We ran WC on hexagonal intermetallic LaPt [P63/mmc, hexagonal] and found that its volume is 25.8 A^3/atom.
We ran hybrid DFT (HSE06) on tetragonal lanthanum hafnium oxide (La2HfO2) [I4/mmm, tetragonal] and found that its volume is 26.0 A^3/atom.
When monoclinic titanium palladium nickel silicide (Ti5Pd2NiSi8) [Pm, monoclinic] (+1% biaxial strain parallel to (001)) is calculated with PET-OMat-S (machine-learned potential), the volume is 14.7 A^3/atom.
We ran MACE-MPA-0 (machine-learned potential) on tetragonal intermetallic RhCd3Cu4 [I4/mmm, tetragonal] and found that its volume is 15.4 A^3/atom.
When rhombohedral intermetallic Ba2PtCu [R3m, rhombohedral] (-1.5% biaxial strain parallel to (0001)) is calculated with optB88-vdW, the volume is 36.0 A^3/atom.
In the lab, TaSiAs (P4/nmm) shows a volume of 16.03 Å³/atom (diffraction). We ran PET-OMat-S (machine-learned potential) on TaSiAs [P3112] and found that its volume is 15.8 A^3/atom.
As measured, C10H6Cl2N2S2 (P-1) has a volume of 12.72 Å³/atom (153 K, diffraction). When triclinic C10H6Cl2N2S2 [P-1, triclinic] is calculated with r²SCAN+D3(BJ), the volume is 12.4 A^3/atom.
When tetragonal barium silver copper fluoride (BaAg2CuF8) [I-4, tetragonal] (at 5 GPa) is calculated with MACE-MPA-0 (machine-learned potential), the volume is 13.9 A^3/atom.
We ran MACE-MPA-0 (machine-learned potential) on tetragonal intermetallic Ti3Mo2Al [P4/mmm, tetragonal] (at 8 GPa) and found that its volume is 15.3 A^3/atom.
We ran PET-MAD-S 1.6 (machine-learned potential) on Cd5Zn3Se6Te2 [R3m] and found that its volume is 27.9 A^3/atom.
We ran MACE-MPA-0 (machine-learned potential) on Ni3AuCu2Sb2 [Amm2] and found that its volume is 14.9 A^3/atom.
We ran DFT-PBEsol on rhombohedral intermetallic Ba3PtPd8 [R-3m, rhombohedral] and found that its volume is 19.6 A^3/atom.